Zn2AuMgSe4 (I-42m, tetragonal) (+2.4% biaxial strain in the (001) plane) was studied in r2SCAN+SOC, where its volume equals 24.6 Å³/atom.
AlGaInAs3 (P3m1, trigonal) (+1.5% uniaxial strain along [0001]) was studied in LDA (VWN), where its calculated band gap equals 0.00 eV.
Within r2SCAN, RbCdYF6 (P312) is found to have an energy of formation of -3.41 eV/atom.
ordered In2S0.5Se0.5 (C2/m, monoclinic) (+1% biaxial strain in the (001) plane) was studied in HSE06, where its density of states within about 0.2 eV of the Fermi level equals 0.254 states/eV per atom, its energy relative to the unstrained cell equals 0.519 meV/atom and its mean in-plane stress, positive in tension equals 0.309 GPa.
Ta2Sc (Fd-3m, cubic) was studied in LDA, where its energy of formation equals 0.22 eV/atom.
Within HSE06, MgAs2O6 (P-31m) is found to have a calculated smallest direct gap of 5.332 eV.
Experiment gives CoLuC2 (Amm2) a band gap of 0 eV (a metal, no gap). Within HSE06, CoLuC2 (Amm2, orthorhombic) is found to have a calculated band gap of 0.00 eV.
Rb2TeBr4 (I4/mmm, tetragonal) was studied in PBEsol, where its lowest optical phonon at the zone centre (negative if imaginary) equals 25.01 cm⁻¹, its mean electronic relative permittivity equals 3.500 and its long-wavelength refractive index (mean over directions) equals 1.871.
Within LDA, AuRbKBr3Cl (Pm, monoclinic) is found to have a density of states within about 0.4 eV of the Fermi level of 0.269 states/eV per atom.
Sn2CoI6 (C2/m, monoclinic) was studied in r2SCAN+rVV10, where its net moment equals 0.33 μB/atom.
Within HSE06, Be2Li2PSb (P4mm, tetragonal) is found to have an energy of formation of -0.42 eV/atom.
Within SCAN0, ordered Ga0.75Al0.25P (Pmm2, orthorhombic) (on the lattice of Ga3AlAs4) is found to have a calculated smallest direct gap of 2.849 eV.
Within optB88-vdW, Ga2Se2Te (R3m, rhombohedral) is found to have an energy of formation of -0.37 eV/atom.
TiZnN2 (I-42d, tetragonal) was studied in GLLB-SC, where its hole mass (harmonic mean over directions) equals 1.077 m_e.
Ti2HfGeO8 (Pmmm, orthorhombic) was studied in PET-MAD-S 1.6 (machine-learned potential), where its volume equals 10.7 Å³/atom.
Within r2SCAN+SOC, GaMgZn2Sr (I4mm, tetragonal) is found to have a density of states within about 0.2 eV of the Fermi level of 0.443 states/eV per atom.
RuAu2Br6 (R-3, rhombohedral) (on the lattice of Ag2RuBr6) was studied in PBEsol, where its net moment equals 0.08 μB/atom.
Sn2HfSSe5 (P3m1, trigonal) was studied in PET-OMat-S (machine-learned potential) (remark: doubtful: it includes the strain energy of another functional's geometry), where its energy of formation equals -0.70 eV/atom.
Within SevenNet-l3i5 (machine-learned potential), NiV (P21/m, monoclinic) (-0.8% uniaxial strain along [010]) is found to have a volume of 11.7 Å³/atom.
In3CuAs2S2 (P-4m2, tetragonal) was studied in SevenNet-l3i5 (machine-learned potential), where its volume equals 25.5 Å³/atom.
Within LAK, cubic ZrN (-2.4% biaxial strain in the (111) plane, other dimensions held) is found to have a density of states within about 0.2 eV of the Fermi level of 0.314 states/eV per atom, a mean Fermi velocity of 10.47 10⁵ m/s, an energy relative to the unstrained cell of 27.18 meV/atom and a mean in-plane stress, positive in tension of -15.25 GPa.
Within PBEsol, CrReB2 (Amm2, orthorhombic) is found to have a volume of 9.0 Å³/atom.
Within BLYP, L21 InPd2Y is found to have a volume of 20.7 Å³/atom.
Within PBEsol, Co2Ca2CSi (C2/m, monoclinic) is found to have a volume of 16.6 Å³/atom.
Within PBEsol, NbTaCo (Imma) is found to have a density of states within about 0.2 eV of the Fermi level of 1.243 states/eV per atom, a shear modulus (Hill average) of 75.76 GPa, a Young's modulus (Hill average) of 203.7 GPa, a Poisson's ratio (Hill average) of 0.345, a longitudinal speed of sound in a polycrystal of 5.155 km/s and a transverse speed of sound in a polycrystal of 2.510 km/s.
Within HSE06, Al3Ni4W (I4/mmm, tetragonal) (remark: without LO-TO splitting) is found to have a top optical phonon of 375 cm-1.
Within HSE06, Ba2PdPtTe2 (Pc) is found to have an energy of formation of -1.40 eV/atom.
InSbS4 (C2/m, monoclinic) was studied in PBEsol, where its volume equals 22.7 Å³/atom.
Within r2SCAN, NbZnF6 (P312, trigonal) (at 15 GPa) is found to have a volume of 10.8 Å³/atom.
Within Stillinger-Weber (force field), Zn2CdSSe2 (Cm, monoclinic) is found to have a volume of 23.4 Å³/atom.
CuGd3O6 (P-1, triclinic) was studied in r2SCAN, where its bulk modulus equals 138 GPa.
ordered Sn0.1Si0.3Ge0.6 (Cm, monoclinic) was studied in PBEsol, where its volume equals 22.9 Å³/atom.